VP2O7 in P21 by r2SCAN+U → V/N 12.6 Å³/atom [measured: volume = 12.38 Å³/atom (diffraction)]
rhombohedral HfBr in #166 by r2SCAN+rVV10 → exfoliation energy (E$_{exf}$) 18.4 meV Å⁻², exfoliation energy excluding the vdW contribution 2.58 meV Å⁻²
Ta2NiGe in P21/m, (012) surface, no spin by r²SCAN → γ$_{surf}$ 1.98 J m-2
orthorhombic La$_{4}$Co$_{3}$O$_{9}$ in #62 by r2SCAN+U → V/N 13.8 Å³/atom
orthorhombic LaMg$_{4}$Al$_{2}$ in #65 by r²SCAN → formation energy from the elements -0.21 eV atom⁻¹
orthorhombic Hf$_{2}$TiO$_{6}$ in #60 by HSE06 → V/N 11.4 Å³/atom
A15 Ta$_{3}$Sn (210) by r2SCAN+rVV10 → γ$_{surf}$ 2.54 J m-2
CaMoO3 in Pnma by r²SCAN → formation energy from the elements -2.61 eV atom⁻¹ [measured: formation enthalpy = -296 kcal/mol (298 K)]
monoclinic CaAu$_{6}$ (112) in #15 by r²SCAN → E$_{vac}$ − E$_{F}$ 4.46 eV
Sr3AsN in Pm-3m by r2SCAN+rVV10 → shear modulus 44 GPa, elastic modulus 103 GPa
chalcopyrite MgSnAs2 in I-42d, gap: G0W0, wavelength: 589, thickness: 500 by an independent-particle absorption spectrum (r2SCAN+rVV10, shifted to G0W0's gap) → index of refraction at 589 nm 3.58, birefringence at 589 nm 0.067
tetragonal ScHf$_{3}$C$_{3}$N in #107 by r²SCAN → net spin moment 0.00 μ_B/atom
orthorhombic CdBe$_{2}$Te$_{3}$ in #43 by r2SCAN+rVV10 → V/N 26.0 Å³/atom
triclinic Ag$_{2}$CuAsO$_{4}$ in #1, interstitial H atom by a hydrogen-like model (on r2SCAN's band mass) (remark: a hydrogen-like estimate) → E$_{C}$ − E$_{D}$ (HSE06) 0.11 eV, deepest defect level from the nearest band edge (HSE06) 0.11 eV
Os3PtAl4 in Pmmm by r²SCAN → shear modulus 123 GPa, elastic modulus 316 GPa
tetragonal MnRh$_{4}$ (231) in #87 by r²SCAN → γ$_{surf}$ 2.31 J m-2
Zr2V2FeCo in P21/m by r²SCAN (remark: 37% if the elements aren't told apart) → proportion of the equilibrium particle surface occupied by the dominant facet type 13 %
rhombohedral Ra$_{4}$SrZr$_{5}$O$_{15}$ in #166 by r²SCAN → formation energy from the elements -3.52 eV atom⁻¹
ZrNi4Zn in F-43m, interstitial H by r²SCAN → binding energy of a single interstitial H atom -0.37 eV, volume change on inserting one H atom 3.9 Å3, change in total magnetization of the cell upon insertion of one H atom 0.00 μB
Hg2ZnS3 in Cmc21 by r2SCAN+rVV10 → shear modulus 19 GPa, elastic modulus 52 GPa
rhombohedral Sb$_{2}$Se$_{2}$S in #166 by r2SCAN+rVV10 → volumetric mass density 5.50 g/cm3, decomposition energy ΔE$_{d}$ (compound minus competing phases) 24 meV per atom, cohesion energy 3.09 eV atom⁻¹
orthorhombic HfTiZnN in #63, neutral Zn vacancy by r²SCAN → vacancy-induced Δμ$_{tot}$ 0.00 μB
orthorhombic lead zirconate, Sr-for-Zr substitution by the study of a defect (r2SCAN, along one configuration coordinate) → full width at half height of the defect luminescence band at room temperature 0.75 eV, Huang-Rhys factor of the defect 28.5
tetragonal ZrGe$_{2}$O$_{6}$ in #136, spin-restricted by r²SCAN → calculated band gap 3.21 eV